Ag₂HfCl₆ [P3̄1m], two-dimensional crystal, 1 ML
functional: HSE06+D3
theoretical smallest direct gap: 4.273 eV

BaAs₂P [C2/m], (001) facet, thickness t = 4.5 Å
functional: HSE06
theoretical smallest direct gap: 0.792 eV

Cs₂SnCl₄Br₂ [I4/mmm], (100) facet, thickness t = 15.0 Å
functional: HSE06
theoretical smallest direct gap: 3.562 eV

BeHgZnS₃ [Imm2]
functional: HSE06
theoretical smallest direct gap: 2.340 eV

ordered Mg₀.₂₅Zn₀.₇₅O [Cmcm], (110) facet, thickness t = 11.0 Å
functional: HSE06
theoretical smallest direct gap: 3.184 eV
expt.: Mg0.25Zn0.75O (alloy, wurtzite, P63mc): band gap 3.8 eV (film, 300 K, optical absorption)

Cs2SnBrI3 [Immm]
functional: AM05
theoretical smallest direct gap: 1.032 eV

baddeleyite-type TaNO
functional: WC
theoretical smallest direct gap: 2.106 eV
expt.: smallest direct gap 2.67 eV (powder, optical)

Rb₂LiCoCl₆ [P3̄m1], (112̄0) facet, thickness t = 6.8 Å
functional: HSE06
theoretical smallest direct gap: 3.663 eV

ordered Hg₀.₂Zn₀.₈S₀.₆Te₀.₄ [Cm], (010) facet, thickness t = 4.1 Å
functional: r2SCAN
theoretical smallest direct gap: 2.614 eV

TlIn₄I₅ [Immm]
functional: HSE03
theoretical smallest direct gap: 1.813 eV

RaFAt [P4/nmm]
functional: mBEEF
theoretical smallest direct gap: 4.058 eV

MgCd₃Zn₂S₆ [P31m], (101̄0) facet, thickness t = 12.0 Å
functional: EV93
theoretical smallest direct gap: 2.622 eV

SnGeS3 [P21/c]
functional: sX-LDA
theoretical smallest direct gap: 2.010 eV
expt.: band gap 2.23 eV

Ti2TeSe6 [C2/m], sheet, 2 layers
functional: HSE06+D3(BJ)
theoretical smallest direct gap: 0.695 eV

Ca₂AlGeAs [P2₁/m], (010) facet, thickness t = 4.2 Å
functional: HSE06
theoretical smallest direct gap: 0.855 eV

K3BAs2 [C2/c], (110) surface, 12.6 Å film
functional: HLE16
theoretical smallest direct gap: 2.015 eV

Rb₂CdO₂ [Pbcn], (001) facet, thickness t = 6.3 Å
functional: HSE06
theoretical smallest direct gap: 1.807 eV

Fr₂AgAuCl₆ [I4/mmm], (100) facet, thickness t = 3.6 Å
functional: HSE06
theoretical smallest direct gap: 2.560 eV

Mo2S3Te [C2/m], sheet, 3 layers
functional: HSE06+D3
theoretical smallest direct gap: 1.859 eV

ScCuOS [P4/nmm], (100) surface, 10.8 Å film
functional: HSE06
remark: doubtful: the cells may differ in a second way, such as a distortion that only some of them made, so their differences needn't come from the stated change
theoretical smallest direct gap: 2.688 eV

Sc₂Ga₃AlN₆ [C2/m], (100) facet, thickness t = 9.1 Å
functional: HSE06
theoretical smallest direct gap: 2.290 eV

SrCu₂Se₂ [P3̄m1], (112̄0) facet, thickness t = 8.2 Å
functional: HSE06
theoretical smallest direct gap: 1.866 eV

ordered Ba₀.₅Sr₀.₅MgBi₂ [I4mm], (100) facet, thickness t = 4.6 Å
functional: HSE06
theoretical smallest direct gap: 0.785 eV

MgCN2 [I-42d], (110) surface, 12.6 Å film
functional: MS1
remark: doubtful: the cells may differ in a second way, such as a distortion that only some of them made, so their differences needn't come from the stated change
theoretical smallest direct gap: 4.595 eV

ordered Mg₀.₂Cd₀.₄Hg₀.₄Te [Imm2], (100) facet, thickness t = 9.2 Å
functional: HSE12s
theoretical smallest direct gap: 1.867 eV

Ge3Si [P21/m], (110) surface, 10.1 Å film, hydrogen-capped
functional: sX-LDA
theoretical smallest direct gap: 1.635 eV

Pb₅HgTe₆ [C2/m], (010) facet, thickness t = 6.8 Å
functional: HSE06
theoretical smallest direct gap: 0.330 eV

MgSnSi₂O₆ [C2/c]
functional: HISS
theoretical smallest direct gap: 4.715 eV

GeS₂ [Fdd2]
functional: N12-SX
theoretical smallest direct gap: 3.754 eV

Ga2SSe2 [Cm], (010) surface, 11.3 Å film
functional: rSCAN
theoretical smallest direct gap: 2.137 eV

Cu₂O [Cmcm]
functional: r2SCAN+D4
theoretical smallest direct gap: 1.264 eV
expt.: Cu2O (cuprite, Pn-3m): band gap 2.17 eV

Cd2HgSe2Te [Cm], (010) surface, 6.6 Å film
functional: HSE06
theoretical smallest direct gap: 1.952 eV